Calculated properties

hexagonal cadmium sulfide, sheared by +6.75% between the [11-20] and [0001] axes | DFT-LDA (remark: without LO-TO splitting) | ω_max(Γ) 306 cm⁻¹; vs measured: CdS (F-43m): highest zone-centre phonon 246 cm⁻¹ (film, 4.1 nm, 100 K, in situ resonant Raman)
InCu₇O₄ (space group C2/m, no. 12), -1% equibiaxial strain in (001) | GGA-PBEsol (remark: without LO-TO splitting) | ω_max(Γ) 660 cm⁻¹